TaRu2Al (Fm-3m), lattice parameters set to TaCo2Al values by MACE-MPA-0 (machine-learned potential) -> min. optical phonon freq. at Γ (imag. as negative) 232.2 cm⁻¹
BiInO3 (Pna21) by r2SCAN+D4 -> average volume per atom 14.0 Å^3/atom [measured: volume 13.99 Å³/atom (diffraction)]
MgBe5S2Te4 (P3m1), uniaxially strained by +1.5% along [0001] by HSE06 -> min. optical phonon freq. at Γ (imag. as negative) 33.77 cm⁻¹
BaMn2Bi2 (I4/mmm) by HISS -> magnetic moment per atom 0.00 μB/atom
Ca4MgTe5 (R-3m) by GAM -> hole effective mass (harmonic mean over directions) 0.387 mₑ
Sr2SeH2 (P-3m1) by optB88-vdW -> me* 0.53 mₑ
ScPS2 (Cm) by PET-MAD-S 1.6 (machine-learned potential) (remark: without LO-TO splitting) -> highest optical phonon frequency at Γ 455 cm⁻¹
HfZrMoAu (F-43m) by HSE06 -> ΔHf -0.24 eV atom⁻¹
ZrSnTe4 (I-4) by PBEsol -> B0 15 GPa
ordered Hf0.25Ti0.75Se2 (P1) by MS0 -> average volume per atom 21.7 Å^3/atom
AgZn2AlTe4 (I-42m) by PET-OMat-S (machine-learned potential) -> ΔHf -0.42 eV atom⁻¹
PdSnSeS2 (C2/m) by r2SCAN+rVV10 -> ΔHf -0.45 eV atom⁻¹